Calculated properties

[DFT (PBEsol)] Hf₂LaNaO₆ (Imm2): volume = 13.1 Å³/atom
[MACE-MPA-0+D3(BJ) (machine-learned potential)] ordered Hf₀.₅Ti₀.₅SiC₂ (P3m1): volume = 12.3 Å³/atom
[DFT (PBE)] orthorhombic ZnGeN₂ (Pna2₁): volume = 11.7 Å³/atom; vs lab value: volume = 11.40 Å³/atom (diffraction)
[PET-OMat-S (machine-learned potential)] Cr₇W₆ (R-3m): volume = 13.8 Å³/atom
[PBE+D3(BJ)] PtSeTe (P3m1): volume = 21.8 Å³/atom
[DFT (r2SCAN)] PbSnCs₂Br₆ (P4/mmm): volume = 40.7 Å³/atom
[PBE+D3(BJ)] AlAs: volume = 22.8 Å³/atom; vs lab value: volume = 22.67 Å³/atom (diffraction)
[DFT (PBEsol)] zinc blende BeS (F-43m): volume = 14.2 Å³/atom
[PBE+D3(BJ)] ordered Hf₀.₂₅Ti₀.₇₅S₂ (P-3m1): volume = 18.8 Å³/atom
[PET-MAD-S 1.6 (machine-learned potential)] Zn₆SeS₂Te₃ (P31m): volume = 24.5 Å³/atom
[PBE+D3(BJ)] ordered MoSe₀.₅S₁.₅ (Cm): volume = 17.9 Å³/atom
[DFT (r2SCAN)] ordered Sn₀.₂₅Si₀.₂₅Ge₀.₅ (P-4m2): volume = 24.8 Å³/atom
[DFT (PBEsol)] ZnMnSe₂ (P-3m1): volume = 18.7 Å³/atom
[DFT (PBE)] bct Sn (I4/mmm): volume = 27.7 Å³/atom; vs lab value: volume = 29.51 Å³/atom (diffraction)
[MACE-MPA-0 (machine-learned potential)] ordered Zn₀.₂₅Cd₀.₇₅S (P-43m): volume = 24.6 Å³/atom
[DFT (PBE)] ZrTiN (Pmn21): volume = 14.3 Å³/atom
[MACE-MPA-0 (machine-learned potential)] beta′-ZnAg: volume = 16.1 Å³/atom; vs lab value: volume = 15.72 Å³/atom (diffraction)
[DFT (PBEsol)] Ni₂CaGe₂ (I4/mmm): volume = 16.1 Å³/atom
[rigid-ion Morse (force field)] ferroelectric orthorhombic ZrO₂: volume = 11.4 Å³/atom; vs lab value: volume = 11.28 Å³/atom (diffraction)
[PET-OMat-S (machine-learned potential)] ZnNiCaP₂ (I-4m2): volume = 15.9 Å³/atom
[DFT (PBEsol)] Zn₃Pd₄La₂Ge₃ (P6/mmm): volume = 18.0 Å³/atom
[DFT (PBEsol)] B20 MnSi: volume = 11.2 Å³/atom; vs lab value: volume = 11.84 Å³/atom (diffraction)
[DFT (PBE)] Li3GaIn2O6 (C2/m): volume = 10.8 Å³/atom
[PBE+D3(BJ)] TiBr₂Cl₂ (C2): volume = 27.0 Å³/atom